With GGA-PBEsol, we obtain for Sr3SiO (Pnma) a computed smallest direct gap of 0.260 eV. As measured, it has a band gap of 0.84 eV (powder, diffuse reflectance).
Calculations on NaAsS2 (C2/c) with r2SCAN+rVV10 yield an electron effective mass of 0.42 electron masses.
With DFT-LDA, we obtain for a 2D form of trigonal Fe2Te (P-3m1) (2 monolayers) a density of states within about 0.2 eV of the Fermi level of 0.846 states/eV per atom, a spin polarisation near the Fermi level of 14.32 %, a largest spin moment on one atom of 2.042 μB, a magnetocrystalline anisotropy (positive for an easy axis) of 0.196 meV/atom, a magnetocrystalline anisotropy per area of the film (positive for an easy axis) of 2.920 mJ/m² and an orbital moment of the most magnetic element of 0.031 μB.
With HSE06 hybrid DFT, we obtain for a neutral Nb-on-Zr antisite (next to 6 N) in Zr4NbCN4 (R-3m) (30-atom cell) a density of states within about 0.4 eV of the Fermi level of 0.223 states/eV per atom.
With DFT-LDA, we obtain for the (110) surface of PbBiO2Cl (Cmcm) (10.2 Å film) a surface energy of 0.58 J/m².
With r2SCAN+rVV10, we obtain for the monoclinic RuTa5 (110) surface (C2/m) (t_film = 9.2 Å) a density of states within about 0.2 eV of the Fermi level of 0.782 states/eV per atom.
With PET-OMat-S (machine-learned potential), we obtain for rhombohedral Co2Ir3 (R-3m) (remark: without LO-TO splitting) a highest zone-center phonon of 257 cm⁻¹.
Calculations on the (10-10) surface of CoAuCuSn3 (P-3m1) (3.5 Å film) with GGA-PBEsol yield a density of states within about 0.2 eV of the Fermi level of 0.832 states/eV per atom.
Calculations on W replacing Co (6-fold site) in cubic Co7Hf4Ge6 (Im-3m) (1 in every 14 substituted) with PET-OMat-S (machine-learned potential) yield a substitution energy of 1.03 eV.
With r2SCAN meta-GGA, we obtain for Mg substituting for In in spinel CdIn2O4 (Fd-3m) (6.25% Mg) a computed widest gap near the Fermi level of 1.570 eV and a computed gap between filled and empty levels of 0.000 eV.
With HSE06 hybrid DFT, we obtain for NbMoN2 (P-6m2) a density of states within about 0.4 eV of the Fermi level of 0.374 states/eV per atom.
Calculations on the (101) surface of WRu3Si2 (P4/mmm) (11.0 Å film) with MS1 yield a density of states within about 0.2 eV of the Fermi level of 0.515 states/eV per atom.